| Compound | Space group | Case | Theory | Remark | Result | measured |
|---|---|---|---|---|---|---|
| Nb<sub>2</sub>Sn<sub>4</sub>S<sub>6</sub>Se<sub>5</sub>Cl | Cm | dopants on nearby sites | HSE06+D3(BJ) | doubtful: the average over energy may be far from the value at the Fermi level itself, and can even change the other way | density of states within about 0.4 eV of the Fermi energy 0.081 states/eV per atom | - |
| Pb<sub>2</sub>SnS<sub>2</sub>Se (11-20) surface | P-3m1 | 8.4-Å-thick slab | HSE06 | - | ⟨d<sub>NN</sub>⟩ 2.696 Å; film thickness measured between the outermost atomic centers 6.671 Å; minimum nearest-neighbour distance 2.602 Å | - |
| Mg<sub>5</sub>Ni (110) surface | P4/mmm | 4.4-Å-thick slab | r2SCAN | - | density of states within about 0.2 eV of the Fermi energy 0.555 states/eV per atom | - |
| LaY<sub>4</sub>In<sub>5</sub> | P4/mmm | Hf<sub>Y</sub> defect (site 1 of 2), 1 in every 16 substituted | HISS | - | density of states within about 0.4 eV of the Fermi energy 0.457 states/eV per atom | - |
| Fe3Se4 | R-3 | S substituting for Se (4-fold site), 1 in 16 | PBEsol | doubtful: the average over energy may be far from the value at the Fermi level itself, and can even change the other way | density of states within about 0.4 eV of the Fermi energy 0.695 states/eV per atom; near-E<sub>F</sub> spin polarization 9.19 % | - |
| Ba2HfFeO6 | Fm-3m | neutral Hf-on-Ba antisite, 30-atom cell | r2SCAN | - | density of states within about 0.4 eV of the Fermi energy 0.073 states/eV per atom; near-E<sub>F</sub> spin polarization 98.92 %; cell spin magnetic moment 14 Bohr magnetons; largest single-site spin moment (m<sub>max</sub>) 4.001 Bohr magnetons | - |
| MoCr<sub>4</sub> (100) surface | I4/m | 12.9-Å-thick slab | r2SCAN | - | density of states within about 0.2 eV of the Fermi energy 0.778 states/eV per atom | - |
| Hf2RuAu6 | C2/m | (001) surface, 6.2 Å film | r2SCAN | - | work function Φ 4.77 eV | - |
| Ag2Te3Mo3O16 | C2 | neutral Te interstitial, 24-atom cell | r2SCANh | - | calculated width of the largest electronic gap close to E<sub>F</sub> 0.837 eV; calculated electronic gap between occupied and empty levels 0.828 eV; cell spin magnetic moment 4 Bohr magnetons | undoped Ag2Te3Mo3O16 (C2): band gap 2.85 eV |
| InNbO<sub>4</sub> (001) surface | C2/m | 13.3-Å-thick slab | PBEsol | - | conduction band minimum below the vacuum level 5.50 eV | - |
| Rh<sub>2</sub>CoSe<sub>6</sub> (110) surface | C2/m | 14.3-Å-thick slab | HSE06 | - | density of states within about 0.2 eV of the Fermi energy 0.237 states/eV per atom | - |
| Fr<sub>2</sub>NiF<sub>4</sub> | I4/mmm | - | PET-MAD-S 1.6 (machine-learned potential) | - | elastic constant C<sub>44</sub> 5.56 GPa; largest normal-mode wavenumber at the simulation cell's Brillouin-zone center 569.9 cm-1; ν<sub>H</sub> 0.366; longitudinal sound velocity v<sub>l</sub> (polycrystalline) 2.311 km s⁻¹; speed of sound (shear waves, polycrystal) 1.062 km s⁻¹; elastic-constant Debye temperature T<sub>D</sub> 122.0 K | - |
| ScAgPtO<sub>4</sub> | Imma | neutral V<sub>O</sub> defect (next to 1 Ag, 1 Pt and 2 Sc), cell size N<sub>atoms</sub> = 28 | LDA | - | calculated width of the largest electronic gap close to E<sub>F</sub> 0.818 eV; calculated electronic gap between occupied and empty levels 0.818 eV | - |
| BaAu<sub>2</sub>InSn (110) surface | P4/nmm | 4.9-Å-thick slab | r2SCAN | - | work function Φ 3.38 eV | - |
| Ti2TeSe6 | C2/m | sheet, 1 layer | rVV10 | - | cleaving energy 0.38 J/m² | - |
| TiMo8 | C2/m | (100) surface, 18.0 Å film | LDA | - | density of states within about 0.2 eV of the Fermi energy 0.664 states/eV per atom | - |
| WCo<sub>2</sub>Ni | P4/mmm | neutral Co<sub>W</sub> defect, cell size N<sub>atoms</sub> = 32 | r2SCAN | doubtful | density of states within about 0.4 eV of the Fermi energy 0.652 states/eV per atom; near-E<sub>F</sub> spin polarization -6.26 %; cell spin magnetic moment 4.534 Bohr magnetons; largest single-site spin moment (m<sub>max</sub>) 2.142 Bohr magnetons | - |
| Y2Sc8AlGaN12 | Cm | - | r2SCAN+rVV10 | doubtful: it includes the strain energy of another functional's geometry | ΔH<sub>f</sub> -1.93 eV per atom | - |
| Ba<sub>2</sub>SrGa (110) surface | P4/mmm | 11.6-Å-thick slab | PET-OMAD-S (machine-learned potential) | - | surface energy per unit area 0.32 J/m² | - |
| AgCoCl<sub>3</sub> | - | atomically thin sheet | r2SCAN+rVV10 | - | conduction band minimum below the vacuum level 5.11 eV | - |
| InGaAsSb | Pmn2<sub>1</sub> | neutral V<sub>Ga</sub> defect, 32-atom cell, chemical potentials of the pure elements | BEEF-vdW | doubtful: it includes the strain energy of another functional's geometry | energy of formation 1.90 eV | - |
| IrW<sub>3</sub>O<sub>8</sub> | Immm | - | vdW-DF-C09 | doubtful: it includes the strain energy of another functional's geometry | IrO<sub>2</sub>–WO<sub>2</sub> mixing energy (P42/mnm endmembers as reference) 24.73 meV/atom | - |
| CdGa<sub>2</sub>GeO<sub>6</sub> (001) surface | C2/c | 10.5-Å-thick slab | r2SCAN+D3(BJ) | doubtful: it includes the strain energy of another functional's geometry | surface energy per unit area 1.21 J/m² | - |
| InTaO<sub>4</sub> (100) surface | Cmmm | 16.9-Å-thick slab | HSE06 | - | conduction band minimum below the vacuum level 5.70 eV | - |
| Sc<sub>7</sub>Rh<sub>2</sub>Se<sub>2</sub> | - | (010) surface slab, ≈14-Å-thick layer with the outermost Rh substituted by Ir, indices in the ordered crystal's lattice basis | PBEsol | - | work function Φ 3.91 eV | - |
| ZrW<sub>2</sub>MoSe<sub>3</sub>S<sub>5</sub> | Pm | - | rev-vdW-DF2 | - | density of states within about 0.4 eV of the Fermi energy 0.314 states/eV per atom; ZrW<sub>2</sub>MoS<sub>8</sub>–ZrW<sub>2</sub>MoSe<sub>8</sub> mixing energy (Pmm2 endmembers as reference) 6.853 meV/atom | - |
| SrPd<sub>2</sub>GaSi | P4/nmm | Sb<sub>Si</sub> defect, 1 in every 8 substituted | MS-PBEl | - | density of states within about 0.4 eV of the Fermi energy 0.527 states/eV per atom | - |
| CaIrP | P2<sub>1</sub>3 | - | PET-MAD-S 1.6 (machine-learned potential) | - | compression modulus 110 GPa | - |
| Hf<sub>2</sub>Ti<sub>6</sub>C<sub>5</sub> | Cm | neutral Ti<sub>Hf</sub> defect (4-fold site), cell size N<sub>atoms</sub> = 26 | PBEsol | - | density of states within about 0.4 eV of the Fermi energy 0.499 states/eV per atom | - |
| SrPdSb | P63/mmc | (11-20) surface, 6.7 Å film | BEEF-vdW | - | density of states within about 0.4 eV of the Fermi energy 0.922 states/eV per atom | - |
| BaIn2S2Se2 | Cccm | neutral Se vacancy, 28-atom cell, from the pure elements | PBEsol | - | energy of formation 2.33 eV | - |
| RhPO5 | C2/c | neutral O vacancy (site 1 of 3), 28-atom cell, from the pure elements | r2SCAN+D3(BJ) | doubtful: it includes the strain energy of another functional's geometry | energy of formation 0.83 eV | - |